Benchmark for antifluorite Na2Se

Density. Calculations give 2.816 g/cm³ with DFT (LDA), 2.674 g/cm³ with DFT-r2SCAN, 2.583 g/cm³ with DFT-PBE, 2.72 g/cm³ with SCAN, 2.665 g/cm³ with DFT-PBEsol, 2.7 g/cm³ with r²SCAN+rVV10 and 2.65 g/cm³ with DFT-HSE06. Experiment gives 2.625 g/cm³ (283 K) and 2.5 g/cm³.

Volume. Calculations give 24.53 Å³/atom with DFT (LDA), 24.47 Å³/atom with PBEsol+D3(BJ), 25.22 Å³/atom with PBE+D3(BJ), 27.05 Å³/atom with BEEF-vdW, 26.14 Å³/atom with DFT-HSE06, 26.68 Å³/atom with vdW-DF-cx, 25.96 Å³/atom with DFT-r2SCAN, 27.22 Å³/atom with vdW-DF2, 25.95 Å³/atom with DFT-PBEsol, 25.98 Å³/atom with r²SCANh, 26.14 Å³/atom with PBE0, 26.76 Å³/atom with DFT-PBE, 28.15 Å³/atom with RPBE and 26.96 Å³/atom with PW91. In the lab it is 26.31 Å³/atom (diffraction).

Formation energy. Calculations give -1.073 eV/atom with DFT-PBE, -1.108 eV/atom with revPBE+D3, -1.042 eV/atom with DFT-PBEsol, -1.097 eV/atom with optB86b-vdW, -1.193 eV/atom with PBE0, -1.065 eV/atom with vdW-DF-cx, -1.062 eV/atom with PBEsol+D3(BJ), -1.084 eV/atom with vdW-DF3-opt2, -1.179 eV/atom with DFT-HSE06, -1.266 eV/atom with DFT-r2SCAN, -1.257 eV/atom with LAK, -1.073 eV/atom with PET-OMat-S (machine-learned potential), -1.255 eV/atom with r²SCAN+D4 and -1.074 eV/atom with DFT (LDA). Experiment gives -343.2 kJ/mol, or -1.186 eV/atom (formation enthalpy), -343 kJ/mol, or -1.18 eV/atom (formation enthalpy, cubic, 298 K), -341.4 kJ/mol, or -1.179 eV/atom (formation enthalpy, 298 K) and -82 kcal/mol, or -1.19 eV/atom (formation enthalpy, CaF2 type, 298 K).